L12 ScGa3 in Pm-3m | PET-OMat-S (machine-learned potential) | aggregate compressional wave velocity V_P 4.446 km/s | aggregate shear-wave velocity V_S 2.411 km/s | elastic-constant Debye temperature T_D 308.3 K
MgCo3O4 in P2/m, -3.6% uniaxial strain along [010] | GGA-PBEsol | magnetic moment 0.0 μB/atom
cubic lanthanum aluminum oxide in Pm-3m, +2% biaxial strain in the (111) plane, other dimensions held | PET-OMAD-S (machine-learned potential) | elastic strain energy 12.60 meV/atom | mean in-plane stress (negative in compression) 8.936 GPa
nickel(IV) oxide (NiO2) in Fd-3m, -3% biaxial strain in the (001) plane, other dimensions held | MACE-MPA-0 (machine-learned potential) | elastic strain energy 20.82 meV/atom | mean in-plane stress (negative in compression) -10.90 GPa
YMn4Al8 in I4/mmm | GGA-PBE | V/N 15 Å³/atom
PtMnSi in F-43m | SevenNet-l3i5 (machine-learned potential) | E_f -0.3 eV atom⁻¹
vacancy-ordered double perovskite Rb2WCl6 in Fm-3m | PET-MAD-S 1.6 (machine-learned potential) | VRH shear modulus G 5.70 GPa | Young's modulus E in the Hill approximation 15.13 GPa | stiffness matrix element C11 18.34 GPa | stiffness matrix element C12 12.84 GPa | stiffness matrix element C44 9.24 GPa | Poisson's ratio (Hill) 0.328
FeNiSn2 in P6/mmm | PET-OMat-S (machine-learned potential) | stiffness matrix element C44 47.86 GPa | Poisson's ratio (Hill) 0.292 | aggregate compressional wave velocity V_P 4.418 km/s | aggregate shear-wave velocity V_S 2.393 km/s | elastic-constant Debye temperature T_D 304.5 K
PtNi3Al4 in Cmmm, +4.5% shear strain between [001] and [010] | GGA-PBEsol | electronic density of states near the Fermi level (within about 0.2 eV) 0.371 states/eV per atom | elastic strain energy 8.960 meV/atom | shearing stress 5.156 GPa
CSi9 in I-4, +3% shear strain between [100] and [001] | r²SCAN | mean NN distance 2.131 Å | d_min(Si–first shell) 1.932 Å | maximum distance from Si to its first-shell neighbors 2.379 Å
MgCdS2 in R-3m, -2.4% uniaxial strain along [11-20] | GGA-PBE | static dielectric constant κ 24
Au in Fm-3m | MACE-MPA-0 (machine-learned potential) | V/N 18 Å³/atom; vs measured: volume = 16.96 Å³/atom (diffraction)
HfZrO4 in R-3m, at 1.5 GPa | r²SCAN | frequency of the lowest Γ-point optical mode (negative values denote imaginary frequencies) 109.2 cm-1
In4GaAs2Sb3 in Cm | GGA-PBEsol | lattice constant a 14.67 Å | lattice parameter b 4.444 Å | lattice parameter c 10.86 Å | density 5.638 g/cm^3 | mean NN distance 2.626 Å | conventional unit cell angle β 119.7 deg
BaPbZr2O6 in Pmm2, +6.75% shear strain between [001] and [100] | GGA-PBE | calculated smallest valence-to-conduction band gap at the same k-point 3.626 eV
titania-II, -0.5% uniaxial strain along [001] | GFN1-xTB (tight binding) | elastic strain energy 0.151 meV/atom | uniaxial stress (tension positive) -1.074 GPa